FeCo3Se8 in R-3, No. 148
functional: r2SCAN+rVV10
mean atomic volume: 16.5 Å³ per atom

BaC6 in R-3m, No. 166
functional: DFT-r2SCAN
mean atomic volume: 12.3 Å³ per atom

TiCrCl4 in C2/c, No. 15
functional: r2SCAN+U+rVV10
mean atomic volume: 23.1 Å³ per atom

AlTi2B2 in P-6m2, No. 187
functional: DFT-r2SCAN
mean atomic volume: 12.0 Å³ per atom

cobalt(III) oxide in R-3, No. 148
functional: r2SCAN+U
mean atomic volume: 9.2 Å³ per atom

Ca2SiB2O7 in P-421m, No. 113
functional: DFT-HSE06
mean atomic volume: 10.1 Å³ per atom
experiment: volume 10.19 Å³/atom (diffraction)

EuCaO2 in R-3m, No. 166
functional: DFT-r2SCAN
mean atomic volume: 15.0 Å³ per atom

Ag2BaLi2 in I4/mmm, No. 139
functional: r2SCAN+rVV10
mean atomic volume: 24.7 Å³ per atom

ordered Sr1.5Ca1.5P2 in P3m1, No. 156
functional: LAK
mean atomic volume: 29.9 Å³ per atom

CoVCl4 in Cmcm
functional: r2SCAN+rVV10
mean atomic volume: 21.3 Å³ per atom

CdHg2Te3 in Cmc21, No. 36
functional: r2SCAN+rVV10
mean atomic volume: 34.7 Å³ per atom

Li8O(BO3)2 in P-1
functional: DFT-r2SCAN
mean atomic volume: 9.1 Å³ per atom

FeKAs2 in Cm, No. 8
functional: DFT-r2SCAN
mean atomic volume: 24.2 Å³ per atom

manganese dioxide in Pnnm, No. 58
functional: r2SCAN+U
mean atomic volume: 10.2 Å³ per atom
experiment: MnO2 (P42/mnm): volume 9.21 Å³/atom (diffraction)

CrVH in P4/nmm, No. 129
functional: DFT-PBE
mean atomic volume: 9.2 Å³ per atom

Bi2Hg2Ba in P4/nmm, No. 129
functional: DFT-r2SCAN
mean atomic volume: 33.5 Å³ per atom

OsSr2NaO6 in P21/c, No. 14
functional: DFT-r2SCAN
mean atomic volume: 13.4 Å³ per atom

Sn2Au2K in I4/mmm, No. 139
functional: DFT-r2SCAN
mean atomic volume: 26.7 Å³ per atom

tetragonal MnFeAs in P4/nmm
functional: r2SCAN+rVV10
mean atomic volume: 14.4 Å³ per atom
experiment: volume 14.00 Å³/atom (diffraction)

Ni2CoHf in P63/mmc, No. 194
functional: DFT-r2SCAN
mean atomic volume: 12.6 Å³ per atom

CuCaN in P4/mmm, No. 123
functional: DFT-r2SCAN
mean atomic volume: 15.3 Å³ per atom

NiThP in I41md, No. 109
functional: DFT-r2SCAN
mean atomic volume: 18.3 Å³ per atom

LiNiVO4 in Imma
functional: r2SCAN+U
mean atomic volume: 9.8 Å³ per atom

BiIrEu in Pnma, No. 62
functional: DFT-PBE
mean atomic volume: 24.2 Å³ per atom

YSb3F12 in R3m
functional: r2SCAN+D3
mean atomic volume: 17.5 Å³ per atom

half-Heusler IrHfSb in F-43m, No. 216
functional: DFT-r2SCAN
mean atomic volume: 20.8 Å³ per atom

ordered Zr0.5Ti0.5Os in Fm-3m, No. 225
functional: DFT-r2SCAN
mean atomic volume: 16.1 Å³ per atom

Ta2HfThC4 in P63/mmc, No. 194, nonmagnetic calculation
functional: DFT-r2SCAN
mean atomic volume: 12.9 Å³ per atom

V2PbBaO6 in Pmm2, No. 25
functional: r2SCAN+U
mean atomic volume: 13.3 Å³ per atom

IrThB in P212121, No. 19
functional: DFT-r2SCAN
mean atomic volume: 17.4 Å³ per atom

LiPtRhF6 in P-31c
functional: DFT-r2SCAN
mean atomic volume: 12.1 Å³ per atom

Sc3Sn2 in Pnma
functional: DFT-r2SCAN
mean atomic volume: 24.9 Å³ per atom